Task: estimate the PBEsol result for orthorhombic TaInO4 [Cmmm] (+4.5% shear strain between [010] and [100]) (remark: without LO-TO splitting).
Answer: maximum zone-center phonon frequency (no LO-TO splitting) 790 cm-1
As measured, unstrained TaInO4 (P2/c) has a highest zone-centre phonon of 829 cm⁻¹ (powder, Raman scattering).

Q: What does LDA give for CdZn2O3 [Imm2]?
A: The atomic volume is 13 A^3/atom.